- NaCl-type sodium bromide: GGA-PBEsol mean high-frequency relative permittivity 2.938, orientationally averaged refractive index in the long-wavelength limit 1.714, birefringence (n_e − n_o) 0.000 [experimental value: electronic permittivity 2.62 (square of refractive index, labelled sodium D line), refractive index 1.642 (at 589 nm)]
- ordered W0.5Mo0.5Se2 [P-6m2, #187], +1.6% biaxial strain parallel to (0001), zero out-of-plane strain: PBE+D3(BJ) (remark: doubtful) mean high-frequency relative permittivity 13.72, orientationally averaged refractive index in the long-wavelength limit 3.705
- MgZnO2 [Pmc21], +2% uniaxial strain along [100]: r2SCAN+D3(BJ)-ATM mean high-frequency relative permittivity 3.401, orientationally averaged refractive index in the long-wavelength limit 1.844
- 2H-SiC [P63mc], +3% biaxial strain in the (0001) plane, other dimensions held: PBE+D3(BJ) mean high-frequency relative permittivity 7.247 [experimental value: unstrained SiC (P63mc): electronic permittivity 6.51 (in the basal plane, long-wavelength limit of Cauchy fit to measured indices)]
- K2TaNbO6 [Fm-3m, #225]: LDA mean high-frequency relative permittivity 6.179, orientationally averaged refractive index in the long-wavelength limit 2.486, birefringence (n_e − n_o) 0.000 [experimental value: KTa0.5Nb0.5O3 (alloy): refractive index 2.275 (film, at 488 nm)]
- β-H2CdO2, -1.5% axial strain along [0001] at fixed cross-section: LDA mean high-frequency relative permittivity 3.742, orientationally averaged refractive index in the long-wavelength limit 1.934, birefringence (n_e − n_o) -0.230, softest optical mode frequency at q = 0 (negative if unstable) 260.6 cm-1 [experimental value: unstrained H2CdO2 (P-3m1): refractive index 1.7 (at 589 nm, least principal value)]
- cubic perovskite YAlO3 [Pm-3m], at 10 GPa: GGA-PBE mean high-frequency relative permittivity 4.623 [experimental value: YAlO3 (orthorhombic distorted perovskite (Pbnm), Pnma) at ambient pressure: electronic permittivity 3.625 (single crystal, along b, 300 K, spectroscopic ellipsometry)]
- Al4Te2SeS [P3m1, #156], biaxially strained by -0.8% in the (0001) plane: PBE+D3(BJ) (remark: doubtful) mean high-frequency relative permittivity 7.698